Calculated properties

Formula	Space group	System	experiment	Theory	Remark	Result
BaCaSn	P-1	-	-	GGA-PBEsol	-	DOS within ~0.4 eV of EF 0.821 states/eV per atom; max. Γ phonon freq. (computed cell) 162.7 1/cm
Pt4InGa3Ge4	P-43m	-	-	HSE	-	E_f -0.54 eV per atom
ordered Si0.25Ge0.75Cl2	Pm	-	-	rVV10	-	cell volume per atom 28.6 Å^3/atom
PbSi2Ge3	P3m1	-	-	r²SCAN	-	mass density 5.468 g/cm³; average distance from each atom to its closest neighbor 2.454 Å; a-axis length 4.058 Å; unit-cell parameter c 20.50 Å; mean Pb-site bond distance (CN = 4) 2.655 Å
PbSi7C8	F-43m	-	-	GFN1-xTB (tight binding)	-	reciprocal of the direction-averaged inverse hole effective mass 0.904 m0; G_VRH 121.5 GPa; aggregate Young's modulus Y (VRH) 300.9 GPa; single-crystal elastic constant C11 303.5 GPa; single-crystal elastic constant C12 135.6 GPa
Mg7Se3Te4	R3m	-	-	HSE	-	cell volume per atom 30.4 Å^3/atom
MgZn2S3	I-4m2	under 3 GPa	-	HSE	-	calculated VBM–CBM gap 3.86 eV
HfV2S4Se2	P-3m1	on the lattice of HfZr2S4Se2	-	HSE06+D3(BJ)	-	net magnetic moment μ 0.27 μ_B/atom
Mg2SnHg3Se3Te3	Cm	-	-	GGA-PBEsol	-	E_f -0.45 eV per atom
CaBi2O6	P-31m	under biaxial strain of +0.5% in the (0001) plane	-	HSE	without LO-TO splitting	top zone-centre optical mode 596 1/cm
beta1-Cu3Al	Fm-3m	under biaxial strain of -1% in the (111) plane	-	MGGAC	-	calculated VBM–CBM gap 0.00 eV
ReRh2	Cmcm	under biaxial strain of +1% in the (010) plane	-	r²SCAN+SOC	-	DOS within ~0.2 eV of EF 0.630 states/eV per atom; E_strain 5.644 meV per atom; mean in-plane stress σ∥ (positive = tensile) 6.310 GPa
PbTe	P63/mmc	under biaxial strain of -2.4% in the (11-20) plane	unstrained PbTe (rock salt, Fm-3m): band gap 0.19 eV (4 K, earlier experiment)	HSE	doubtful: the gap is so narrow that the bands may be crossed or inverted	calculated VBM–CBM gap 0.09 eV
Ta2ZrV2N5	P3m1	-	-	GGA-PBEsol	without LO-TO splitting	top zone-centre optical mode 645 1/cm
MgSc2GeO6	R3	-	-	vdW-DF-C09	doubtful	reciprocal of the direction-averaged inverse hole effective mass 2.323 m0
ordered PbS0.8Te0.2	R-3m	(11-20) in-plane biaxial strain of +2%, no out-of-plane cell relaxation	-	PET-OMat-S (machine-learned potential)	-	lowest zone-center optical phonon frequency (negative if imaginary) -54.91 1/cm
Sn2AsTe	R-3m	-	-	MACE-MPA-0 (machine-learned potential)	-	single-crystal elastic constant C44 33.96 GPa; Hill-averaged Poisson ratio 0.288; polycrystalline longitudinal sound velocity 3.508 km/s; transverse elastic wave velocity in the polycrystal 1.914 km/s; ΘD (elastic) 209.4 K
GaAlB2As4	Cm	constrained to the GaAlB2P4 lattice	-	TPSSh	-	calculated VBM–CBM gap 0.80 eV
YRu2GeSi	I4mm	(001) in-plane biaxial strain of +3%, no out-of-plane cell relaxation	-	GGA-PBEsol	without LO-TO splitting	top zone-centre optical mode 367 1/cm
CdHg5S2Se4	P1	under biaxial strain of -0.5% in the (001) plane	-	r²SCAN	without LO-TO splitting	top zone-centre optical mode 265 1/cm
Cs2VMnF6	Fm-3m	-	-	PBEsol+U	-	cell volume per atom 15.8 Å^3/atom
SrRhZn	P-6m2	-	-	GGA-PBEsol	-	electron-phonon resistivity at 300 K 8.5 μΩ cm
ordered Cd0.75Hg0.25Se	R3m	-	-	r²SCAN	-	E_f -0.63 eV per atom
ZnAu3	Pm-3m	-	ZnAu3 (Cmce): volume 16.26 Å³/atom (diffraction)	PET-OMAD-S (machine-learned potential)	-	cell volume per atom 16.1 Å^3/atom
Sn3AsO4F3	R3	-	-	WC	-	electron band mass 0.89 m0
Ti3WPd2	Cmmm	under 4.5 GPa	-	r²SCAN	-	calculated VBM–CBM gap 0.00 eV
MgCd4O5	I-4	-	-	GGA-PBEsol	-	calculated VBM–CBM gap 0.22 eV
WRuCo2	P4/mmm	-	-	HSE12s	-	cell volume per atom 12.0 Å^3/atom
RbNa2F3	Immm	-	-	r²SCAN	-	static dielectric constant 5.8
ordered Sn0.75Ge0.25O2	Pmmm	-	-	DD-r²SCANH	-	calculated VBM–CBM gap 3.90 eV
YGaF6	Fm-3m	-	-	WC	doubtful	reciprocal of the direction-averaged inverse hole effective mass 3.867 m0
K3SeO4H	P-43m	-	-	LDA	-	B0 34 GPa